Simulation summary

ordered In2.5Al0.5Sb0.5P3.5 [No. 160]; PET-MAD-S 1.6 (machine-learned potential); V/N: 25.7 Å3/atom
Pb2HfNbO6 [No. 123]; DFT-r2SCAN; V/N: 13.8 Å3/atom
Ba3Ga2Ge2 [No. 71]; DFT-HSE06; V/N: 31.4 Å3/atom
NbCoSe2 [No. 115], biaxially strained by +2.4% in the (001) plane; DFT (LDA); V/N: 20.2 Å3/atom
Ba2Zr2O5 [P4/mmm]; DFT-r2SCAN; V/N: 16.3 Å3/atom
CsNaMgPb [No. 40], uniaxially strained by -1.5% along [001]; DFT-PBEsol; V/N: 39.5 Å3/atom
COS (carbonyl sulphide) [No. 160]; rVV10; V/N: 20.2 Å3/atom
B2 TiRu [Pm-3m]; DFT-HSE06; V/N: 14.2 Å3/atom; vs lab value: volume = 14.42 Å³/atom (diffraction)
AuI [Cmcm]; PET-OMAD-S+D3(BJ) (machine-learned potential); V/N: 28.9 Å3/atom; vs lab value: AuI (P42/ncm): volume = 32.48 Å³/atom (diffraction)
ordered CaSe0.25Te0.75 [No. 65]; vdW-DF-cx; V/N: 30.0 Å3/atom
P2SSe2 [No. 12], at 0.5 GPa; r2SCAN+D3(BJ); V/N: 21.5 Å3/atom
Ti3Ru2Cu [No. 123]; DFT-r2SCAN; V/N: 14.4 Å3/atom